Simulation summary

Calculations on AlHg₂CuSe₄ [I4̄, #82] with r²SCAN+rVV10 (remark: doubtful: it includes the strain energy of another functional's geometry) yield a formation enthalpy of -0.48 eV per atom.
Calculations on IrKS₂ [R3̄m, #166] with optB88-vdW yield a formation enthalpy of -0.69 eV per atom.
With DFT (LDA), we obtain for InAl₂Fe₂Mn [I4/mmm, #139] (remark: doubtful: it includes the strain energy of another functional's geometry) a formation enthalpy of -0.09 eV per atom.
Calculations on InLi₂Na₃O₄ [C2, #5] with hybrid DFT (HSE06) yield a formation enthalpy of -1.43 eV per atom.
Calculations on Pb2HgSnS4 [Pmm2] with DFT (r2SCAN) yield a formation enthalpy of -0.45 eV per atom.
With SOGGA, we obtain for PdNi₅Na₄ [Cm, #8] a formation enthalpy of 0.46 eV per atom.
Calculations on AuPdCa₂ [Fm3̄m, #225] with hybrid DFT (HSE06) yield a formation enthalpy of -0.74 eV per atom.
Calculations on InRhIrTi [I4̄m2, #119] with DFT (r2SCAN) yield a formation enthalpy of -0.73 eV per atom.
Calculations on Sr4CaCdO6 [C2/m] with DFT (LDA) yield a formation enthalpy of -3.06 eV per atom.
Calculations on Ga₂YGe₂ [P3̄m1, #164] with DFT (r2SCAN) yield a formation enthalpy of -0.41 eV per atom.
With LAK, we obtain for calcium pyrovanadate [C2/m, #12] (remark: doubtful: it includes the strain energy of another functional's geometry) a formation enthalpy of -3.08 eV per atom. As measured, Ca2V2O7 (P-1) has a formation enthalpy of -3083 kJ/mol (298 K, Kubaschewski's thermochemical tables).
Calculations on Al₂In₃Sb₂As₃ [R3m, #160] with OFR2 yield a formation enthalpy of -0.27 eV per atom.